First-principles data

SnSSe, nanosheet; HSE06; IP 6.75 eV
monoclinic ditantalum pentoxide (Ta2O5) (Cm), +2.25% shear strain between [001] and [010]; PBEsol; orientationally averaged effective hole mass (harmonic average) 2.116 m0; E_strained − E_unstrained 1.218 meV atom⁻¹; shear stress 1.391 GPa
monoclinic Ga3In5Te3Se5 (Cm), -1% uniaxial strain along [010]; PBE+D3(BJ) (remark: doubtful: the gap is so narrow that the bands may be inverted); conduction-band effective mass 0.06 m0
Nb2AsP (Imm2), -0.8% biaxial strain in the (001) plane; PBEsol; unit-cell edge length a 3.328 angstrom; lattice constant b 3.375 angstrom; length of lattice vector c 11.54 angstrom; volumetric mass density 7.476 g/cm^3; average distance from each atom to its closest neighbor 2.533 angstrom; min. As–1NN distance 2.577 angstrom
HgZnGaSb2 (P2/m), at 2 GPa; PBE; electronic density of states near the Fermi level (within about 0.2 eV) 0.397 states/eV per atom
SnGe2Se3 (I4/mmm); PBE; volumetric mass density 5.656 g/cm^3; average distance from each atom to its closest neighbor 2.788 angstrom; unit-cell edge length a 4.107 angstrom; length of lattice vector c 17.44 angstrom; mean bond length between the Se site and its 6 nearest neighbours 2.905 angstrom
MnP-type nickel monosilicide, +1% uniaxial strain along [010]; PBE; calculated band gap 0.00 eV [experiment: unstrained NiSi (Pnma): band gap = 0 eV (a metal, no gap)]
orthorhombic NbHf2N3 (Cmcm); PBEsol; electronic density of states near the Fermi level (within about 0.4 eV) 0.366 states/eV per atom; energy per atom referenced to the I4/mmm atomic arrangement 4.957 meV atom⁻¹
rhombohedral Zr3Ge3N8 (R3), +0.8% biaxial strain in the (0001) plane; PBE; cell volume per atom 13.9 Å³/atom
B3P2N (Cmc21); SevenNet-l3i5 (machine-learned potential) (remark: doubtful: it relaxed to a cell whose proportions differ from the given one's by over 8%); Debye temperature (elastic) 905.7 K
cubic silver tantalate, +1.5% biaxial strain in the (001) plane; LDA; conduction-band effective mass 0.33 m0
hexagonal PtCu (P-6m2); PET-OMat-S (machine-learned potential); cell volume per atom 14.0 Å³/atom
monoclinic Al3Ga4ScN8 (Pm); PBEsol; cell volume per atom 11.4 Å³/atom
CdHgTe2 (P-4m2); r2SCAN; cell volume per atom 35.4 Å³/atom
tetragonal Ti2CN (P4/mmm); PBEsol; electronic density of states near the Fermi level (within about 0.2 eV) 0.309 states/eV per atom; average Fermi velocity 6.075 10⁵ m/s
orthorhombic SnGe2C3 (Imm2); GLLB-SC; calculated band gap 2.34 eV